Computed values

According to DFT-PBEsol, KGaTe2 (I-42d) has a cell volume per atom of 35.2 Å^3/atom.

At the GFN1-xTB (tight binding) level, Ge1 Si5 Sn6 (Cm, No. 8) shows a polycrystalline shear modulus in the Voigt-Reuss-Hill approximation of 20.36 GPa, an E_Hill of 54.95 GPa, a max. Γ phonon freq. (computed cell) of 508.7 cm⁻¹, an alloy formation enthalpy from the Imm2 parent compounds SnGe and SnSi of -45.21 meV/atom, a Voigt-Reuss-Hill Poisson ratio ν_VRH of 0.349 and a Vickers hardness H_V from an empirical formula of 3.075 GPa.

At the DFT-HSE06 level, Ag1 As1 O2 (P21/m, No. 11) shows an electron effective mass m* of 0.57 m0.

At the MACE-MPA-0 (machine-learned potential) level, Ga1 Ni1 V1 (I4mm, No. 107) shows a K_0 of 156 GPa.

According to DFT-PBEsol, Cu1 K4 P2 S8 (P-1, No. 2) (remark: without LO-TO splitting) has a highest-frequency Γ mode without LO–TO splitting of 581 cm⁻¹.

At the DFT-PBEsol level, SnGeSi4 (I-4m2) (-1.5% biaxial strain in the (001) plane) shows a strain-induced change in total energy of 4.613 meV/atom and an average of the two in-plane principal stresses (tension taken as positive) of -2.178 GPa.

At the DFT (LDA) level, N1 Sc1 Zr2 (Cmmm, No. 65) shows a cell volume per atom of 17.2 Å^3/atom.

At the optB88-vdW level, Ir1 Ni1 Ru1 (I4mm, No. 107) shows a density of states within about 0.2 eV of the Fermi energy of 1.383 states/eV per atom and an average v_F of 3.490 10⁵ m/s.

According to r2SCAN+D3(BJ), Sc4CSe3 (Cmmm) has a density of states within about 0.2 eV of the Fermi energy of 0.345 states/eV per atom.

At the PET-MAD-S 1.6 (machine-learned potential) level, tilasite (CaMgAsO4F) (at 12 GPa) shows a cell volume per atom of 10.9 Å^3/atom. Measurements on CaMgAsO4F (C2/c) at ambient pressure find a volume of 12.11 Å³/atom (diffraction).

According to PET-OMat-S (machine-learned potential), ordered Ba0.25Sr0.75AgIn (Pm, No. 6) has a lowest zone-centre optic mode frequency (negative when imaginary) of 42.96 cm⁻¹.

At the r2SCAN+D3(BJ)-ATM level, Ti3ZnN (P63/mmc) shows a density of states within about 0.2 eV of the Fermi energy of 0.357 states/eV per atom.

At the PBE0+SOC level, Bi1 F6 Ga1 (R-3, No. 148) (-1% biaxial strain in the (11-20) plane) shows a cell volume per atom of 16.1 Å^3/atom.

According to DFT-HSE06, Br6 Nb1 V1 (I4/mmm, No. 139) (remark: doubtful) has a theoretical E_gap of 1.17 eV.

At the DFT-PBEsol level, CdB2ZrS3O3 (P1) shows a theoretical E_gap of 2.27 eV.

At the DFT-r2SCAN level, TiNb2Si2 (P4/mbm) shows a density of states within about 0.2 eV of the Fermi energy of 0.247 states/eV per atom.